gamma-H4NBr (P4/nmm): calculated and measured properties

Lattice constant c
- calculated, HSE06+D3: 4.109 Å
- experiment: 4.043 Å (γ)

Volume
- calculated, PET-OMAD-S+D3(BJ) (machine-learned potential): 10.26 Å³/atom
- calculated, r²SCAN+D4: 10.95 Å³/atom
- calculated, r²SCAN+rVV10: 10.74 Å³/atom
- calculated, PBEsol+D3: 9.87 Å³/atom
- calculated, PET-MAD-S 1.6+D3(BJ) (machine-learned potential): 10.94 Å³/atom
- calculated, LDA: 9.906 Å³/atom
- calculated, rev-vdW-DF2: 10.97 Å³/atom
- calculated, SCAN+rVV10: 10.57 Å³/atom
- calculated, vdW-DF2: 11.85 Å³/atom
- calculated, HSE06+D3: 11.21 Å³/atom
- calculated, r²SCAN+D3(BJ): 10.7 Å³/atom
- calculated, rVV10: 11.08 Å³/atom
- calculated, SevenNet-l3i5+D3(BJ) (machine-learned potential): 10.98 Å³/atom
- calculated, PET-OMat-S+D3(BJ) (machine-learned potential): 10.85 Å³/atom
- experiment: 11.70 Å³/atom (diffraction)

Lattice constant a
- calculated, HSE06+D3: 5.72 Å
- experiment: 4.034 Å (tetragonal CsCl type, below -38 C)
- experiment: 5.826 Å (diffraction)